Computed values

According to DFT (PBEsol), UPt2Si2 [P4/nmm] has a maximum on-site magnetic moment of 1.99 Bohr magnetons, a magnetisation μ_0M of 0.00 T, an abs((N_↑ − N_↓)/(N_↑ + N_↓)) at E_F of 0.0 % and an energetic preference for ferromagnetism over the lowest-lying alternative ordering of -9 meV per magnetic atom. Experiment gives it an ordered moment of 1.93 μB (tetragonal CaBe2Ge2-type, single crystal, for U, 2.3 K, unpolarized neutron diffraction). At the r2SCAN meta-GGA level, LiSc2CoC4 [Immm] (remark: the magnetic order is undecided) shows a maximum on-site magnetic moment of 0.54 Bohr magnetons, a magnetisation μ_0M of 0.00 T, an abs((N_↑ − N_↓)/(N_↑ + N_↓)) at E_F of 0.0 % and an energetic preference for ferromagnetism over the lowest-lying alternative ordering of -4 meV per magnetic atom. According to r²SCAN+U, Rb2MnCl5 [Cmc21] has a maximum on-site magnetic moment of 3.78 Bohr magnetons, a magnetisation μ_0M of 0.19 T and an energetic preference for ferromagnetism over the lowest-lying alternative ordering of 1 meV per magnetic atom. According to r²SCAN+U, Fe3PdF12 [C2/c] has a maximum on-site magnetic moment of 4.07 Bohr magnetons, a magnetisation μ_0M of 0.00 T and an energetic preference for ferromagnetism over the lowest-lying alternative ordering of -60.9 meV per magnetic atom. At the r2SCAN meta-GGA level, Ba2MnZn2As2O2 [I4/mmm] (remark: the magnetic order is undecided) shows a maximum on-site magnetic moment of 3.99 Bohr magnetons, a magnetisation μ_0M of 0.00 T, an abs((N_↑ − N_↓)/(N_↑ + N_↓)) at E_F of 0.0 % and an energetic preference for ferromagnetism over the lowest-lying alternative ordering of -3 meV per magnetic atom. According to r²SCAN+rVV10, cubic CsFeO2 has a maximum on-site magnetic moment of 3.43 Bohr magnetons, a magnetisation μ_0M of 0.00 T and an energetic preference for ferromagnetism over the lowest-lying alternative ordering of -574 meV per magnetic atom. In experiments on CsFeO2 (Pbca), the ordered moment is 3.9 μB (for Fe, neutron powder diffraction). At the r²SCAN+U level, Cs5Co2O7 [Cmcm] shows a maximum on-site magnetic moment of 2.84 Bohr magnetons, a magnetisation μ_0M of 0.00 T and an energetic preference for ferromagnetism over the lowest-lying alternative ordering of -291 meV per magnetic atom. According to r²SCAN+U+rVV10, Tl3CrCl5 [C2/c] has a maximum on-site magnetic moment of 3.43 Bohr magnetons, a magnetisation μ_0M of 0.00 T and an energetic preference for ferromagnetism over the lowest-lying alternative ordering of -5 meV per magnetic atom. According to r²SCAN+U, LiFeCl4 [Fdd2] has a maximum on-site magnetic moment of 4.01 Bohr magnetons, a magnetisation μ_0M of 0.00 T and an energetic preference for ferromagnetism over the lowest-lying alternative ordering of -39 meV per magnetic atom. At the r2SCAN meta-GGA level, Sc2CuAl3 [P6_3/mmc] shows a maximum on-site magnetic moment of 0.10 Bohr magnetons, a magnetisation μ_0M of 0.04 T, an abs((N_↑ − N_↓)/(N_↑ + N_↓)) at E_F of 13 % and an energetic preference for ferromagnetism over the lowest-lying alternative ordering of 0.0 meV per magnetic atom. According to r2SCAN meta-GGA, CeBeB5 [I4/mmm] has a maximum on-site magnetic moment of 0.87 Bohr magnetons, a magnetisation μ_0M of 0.00 T, an abs((N_↑ − N_↓)/(N_↑ + N_↓)) at E_F of 0.0 % and an energetic preference for ferromagnetism over the lowest-lying alternative ordering of -5 meV per magnetic atom. At the r2SCAN meta-GGA level, LiPdF3 [R3c] shows a maximum on-site magnetic moment of 1.35 Bohr magnetons, a magnetisation μ_0M of 0.00 T and an energetic preference for ferromagnetism over the lowest-lying alternative ordering of -67 meV per magnetic atom. According to r²SCAN+rVV10, La2TcFeSi2 [P-4m2] (remark: the magnetic order is undecided) has a maximum on-site magnetic moment of 2.44 Bohr magnetons, a magnetisation μ_0M of 0.18 T, an abs((N_↑ − N_↓)/(N_↑ + N_↓)) at E_F of 34 % and an energetic preference for ferromagnetism over the lowest-lying alternative ordering of 4 meV per magnetic atom. According to r²SCAN+U+rVV10, MnVF8 [P2_1] (remark: the magnetic order is undecided) has a maximum on-site magnetic moment of 3.15 Bohr magnetons, a magnetisation μ_0M of 0.00 T and an energetic preference for ferromagnetism over the lowest-lying alternative ordering of 0.0 meV per magnetic atom. According to r²SCAN+U+rVV10, Rb2FeCl4 [I4/mmm] has a maximum on-site magnetic moment of 3.59 Bohr magnetons, a magnetisation μ_0M of 0.00 T and an energetic preference for ferromagnetism over the lowest-lying alternative ordering of -43 meV per magnetic atom. According to r2SCAN meta-GGA, Fe6NiPd [R-3m] has a maximum on-site magnetic moment of 3.12 Bohr magnetons, a magnetisation μ_0M of 2.22 T, an abs((N_↑ − N_↓)/(N_↑ + N_↓)) at E_F of 60 % and an energetic preference for ferromagnetism over the lowest-lying alternative ordering of 78 meV per magnetic atom. At the r2SCAN meta-GGA level, Sr2MnRuO6 [P4/m] shows a maximum on-site magnetic moment of 2.97 Bohr magnetons, a magnetisation μ_0M of 0.10 T, an abs((N_↑ − N_↓)/(N_↑ + N_↓)) at E_F of 100 % and an energetic preference for ferromagnetism over the lowest-lying alternative ordering of -31 meV per magnetic atom. According to r2SCAN meta-GGA, Zr2CoRu5B2 [P4/mbm] has a maximum on-site magnetic moment of 2.25 Bohr magnetons, a magnetisation μ_0M of 0.27 T, an abs((N_↑ − N_↓)/(N_↑ + N_↓)) at E_F of 14 % and an energetic preference for ferromagnetism over the lowest-lying alternative ordering of 9 meV per magnetic atom. At the r2SCAN meta-GGA level, Ni3In [P63/mmc] shows a maximum on-site magnetic moment of 0.43 Bohr magnetons, a magnetisation μ_0M of 0.00 T, an abs((N_↑ − N_↓)/(N_↑ + N_↓)) at E_F of 0.0 % and an energetic preference for ferromagnetism over the lowest-lying alternative ordering of -5 meV per magnetic atom. According to r2SCAN meta-GGA, Mn2CoCuSb2 [P4/nmm] (remark: the magnetic order is undecided) has a maximum on-site magnetic moment of 4.14 Bohr magnetons, a magnetisation μ_0M of 0.09 T, an abs((N_↑ − N_↓)/(N_↑ + N_↓)) at E_F of 6 % and an energetic preference for ferromagnetism over the lowest-lying alternative ordering of -13 meV per magnetic atom. At the DFT (PBE) level, LiCrGe [F-43m] shows a maximum on-site magnetic moment of 3.02 Bohr magnetons, a magnetisation μ_0M of 0.68 T, an abs((N_↑ − N_↓)/(N_↑ + N_↓)) at E_F of 99 % and an energetic preference for ferromagnetism over the lowest-lying alternative ordering of 185 meV per magnetic atom. At the r2SCAN meta-GGA level, MnFe4Al8 [I4/mmm] shows a maximum on-site magnetic moment of 3.92 Bohr magnetons, a magnetisation μ_0M of 0.68 T, an abs((N_↑ − N_↓)/(N_↑ + N_↓)) at E_F of 50 % and an energetic preference for ferromagnetism over the lowest-lying alternative ordering of 19 meV per magnetic atom. According to r²SCAN+rVV10, Mn2RhPd [I4/mmm] has a maximum on-site magnetic moment of 4.00 Bohr magnetons, a magnetisation μ_0M of 0.00 T, an abs((N_↑ − N_↓)/(N_↑ + N_↓)) at E_F of 0.0 % and an energetic preference for ferromagnetism over the lowest-lying alternative ordering of -5.2 meV per magnetic atom. According to r2SCAN meta-GGA, orthorhombic MnP [Pnma] has a maximum on-site magnetic moment of 2.25 Bohr magnetons, a magnetisation μ_0M of 0.00 T, an abs((N_↑ − N_↓)/(N_↑ + N_↓)) at E_F of 0.0 % and an energetic preference for ferromagnetism over the lowest-lying alternative ordering of -26 meV per magnetic atom. As measured, MnP (Pnma) has an ordered moment of 1.3 μB (for Mn) and a saturation moment per atom of 0.6 μB (low-temperature saturation value). According to r2SCAN meta-GGA, Co3Pt [R-3m] has a maximum on-site magnetic moment of 2.06 Bohr magnetons, a magnetisation μ_0M of 1.47 T, an abs((N_↑ − N_↓)/(N_↑ + N_↓)) at E_F of 58 % and an energetic preference for ferromagnetism over the lowest-lying alternative ordering of 101 meV per magnetic atom. In experiments on Co3Pt (phase not stated), the saturation magnetisation is 1.382 T. At the r2SCAN meta-GGA level, Y2Cu2O5 [C2/c] (remark: the magnetic order is undecided) shows a maximum on-site magnetic moment of 0.64 Bohr magnetons, a magnetisation μ_0M of 0.19 T and an energetic preference for ferromagnetism over the lowest-lying alternative ordering of 0.0 meV per magnetic atom. According to DFT (PBE), Fe4Rh5Sb [C2/m] has a maximum on-site magnetic moment of 3.10 Bohr magnetons, a magnetisation μ_0M of 0.00 T, an abs((N_↑ − N_↓)/(N_↑ + N_↓)) at E_F of 0.0 % and an energetic preference for ferromagnetism over the lowest-lying alternative ordering of -18 meV per magnetic atom. At the r2SCAN meta-GGA level, KCuF4 [C2/m] shows a maximum on-site magnetic moment of 1.10 Bohr magnetons, a magnetisation μ_0M of 0.00 T and an energetic preference for ferromagnetism over the lowest-lying alternative ordering of -305.7 meV per magnetic atom. At the r2SCAN meta-GGA level, Ni3Sc2S6 [P-31m] shows a maximum on-site magnetic moment of 1.43 Bohr magnetons, a magnetisation μ_0M of 0.00 T and an energetic preference for ferromagnetism over the lowest-lying alternative ordering of -30 meV per magnetic atom. According to r²SCAN+U, V2O3F [Pc] has a maximum on-site magnetic moment of 1.45 Bohr magnetons, a magnetisation μ_0M of 0.61 T and an energetic preference for ferromagnetism over the lowest-lying alternative ordering of 9.5 meV per magnetic atom. At the r2SCAN meta-GGA level, Fe2GaB2 [Cmmm] shows a maximum on-site magnetic moment of 1.57 Bohr magnetons, a magnetisation μ_0M of 0.77 T, an abs((N_↑ − N_↓)/(N_↑ + N_↓)) at E_F of 39 % and an energetic preference for ferromagnetism over the lowest-lying alternative ordering of 6 meV per magnetic atom. At the DFT (PBE) level, LiFeCoGe [F-43m] shows a maximum on-site magnetic moment of 2.80 Bohr magnetons, a magnetisation μ_0M of 0.97 T, an abs((N_↑ − N_↓)/(N_↑ + N_↓)) at E_F of 2 % and an energetic preference for ferromagnetism over the lowest-lying alternative ordering of 96 meV per magnetic atom.